[PBEsol] Sc2GaAlN4 in I-4: elastic constant C13 = 150.2 GPa, elastic constant C33 = 187.6 GPa, elastic constant C44 = 98.53 GPa, Poisson's ratio (Hill average) = 0.349, longitudinal speed of sound in a polycrystal = 7.744 km/s, transverse speed of sound in a polycrystal = 3.727 km/s
[GLLB-SC] Mg₂NBr in R3m, No. 160: hole mass (harmonic mean over directions) = 0.890 m_e
[DSH] SnSiO4 in I-4, at 2.5 GPa: calculated band gap = 7.47 eV
[PBEsol+D3(BJ)] Zn₂SrP₂ in P3̄m1, No. 164: calculated band gap = 0.72 eV [experiment: optical gap = 1.7 eV (an indirect gap, at an unstated temperature, from a diffuse-reflectance Tauc plot, on a powder)]
[PBEsol] VTi₂CN₂ in I4/mmm, No. 139: bulk modulus = 302 GPa
[HSE06] Mo₃Nb₂Ta in P4/mmm, No. 123: volume = 16.5 Å³/atom
[r2SCAN] V₃TiC₄ in Pm3̄m, No. 221: bulk modulus = 304 GPa
[r2SCAN] Re₈Mo in I4/mmm, No. 139: lowest optical phonon at the zone centre (negative if imaginary) = -72.94 cm⁻¹
[PBEsol] CuCd₂Pt₃ in P3̄m1, No. 164, on the lattice of Pt3Ag2Cu: density of states within about 0.2 eV of the Fermi level = 0.496 states/eV per atom
[r2SCAN+rVV10] CoLuPO in P4/nmm, No. 129, -0.75% biaxial strain in the (001) plane: volume = 13.5 Å³/atom
[r2SCAN] Co3PdSi4 in R3: volume = 11.4 Å³/atom
[r2SCAN] Pb₂Sn₃Si₃ in P3m1, No. 156: volume = 30.5 Å³/atom